Crystal	Space group	Case	Theory	Remark	Result	experiment
actinium dihydride (AcH2)	Fm-3m	uniaxial strain ε = -2.25% along [111]	r²SCAN+rVV10	-	calculated band gap 0.00 eV	-
As2 Ca1 Mn2	P-3m1	under biaxial strain of -1% in the (0001) plane	PBE	-	net magnetic moment 0.00 μB/atom	-
YSi2	P6/mmm	-	LDA	-	density of states within about 0.2 eV of the Fermi level 0.612 states/eV per atom; mean Fermi velocity 6.656 10⁵ m/s	-
cotunnite-type barium bromide	-	P = 8 GPa	SevenNet-0+D3(BJ) (machine-learned potential)	doubtful: it relaxed to a cell whose proportions differ from the given one's by over 8%	volume 27.5 Å³/atom	BaBr2 (Pnma) at ambient pressure: volume 33.90 Å³/atom (diffraction)
Ag3 Au1	Cmmm	-	revPBE	-	density of states within about 0.2 eV of the Fermi level 0.296 states/eV per atom; mean Fermi velocity 12.27 10⁵ m/s	-
InAlPAs	R3m	-1% biaxial strain in the (0001) plane	GFN1-xTB (tight binding)	-	lowest optical phonon at the zone centre (negative if imaginary) -29.12 cm⁻¹	-
titanium orthosilicate (TiSiO4)	Cmmm	P = 5 GPa	PBEsol	-	volume 8.9 Å³/atom	-
silicon dioxide (SiO2)	Cc	uniaxial strain ε = -1.2% along [010]	r²SCAN	-	volume 14.8 Å³/atom	unstrained SiO2 (Cc): volume 14.74 Å³/atom (diffraction)
Ge1 Sn2 Zr3	Cm	-	r²SCAN	-	density 7.360 g/cm³; mean distance to the nearest neighbour 2.824 Å; lattice constant a 10.82 Å; lattice constant b 4.143 Å; lattice constant c 5.886 Å; β of the conventional cell 93.71 °	-
SnGe2Si3N8	Pm	+3.6% biaxial strain in the (001) plane, other dimensions held	GLLB-SC	-	mean electron effective mass 0.31 m_e	-
SnGe5	I-4m2	-	PBE	doubtful: it includes the strain energy of another functional's geometry	formation energy 0.04 eV/atom	-
Al5 Cu3 Pt2	P4/mmm	-	PET-OMat-S (machine-learned potential)	-	elastic constant C44 72.96 GPa	-
B2 Ba2 Hg1 O6	R-3m	P = 8 GPa	HSE06@PBE	-	calculated band gap 3.51 eV	-
Ag1 Co1 Cu1	Imm2	P = 1.5 GPa	PBEsol	-	net magnetic moment 0.53 μB/atom	-
Cd1 Hg2 Te3	Cm	-	PET-OMAD-S (machine-learned potential)	-	volume 34.5 Å³/atom	-
Ge4 Li1 Rb3	Pnma	-	PBEsol	-	volume 31.4 Å³/atom	-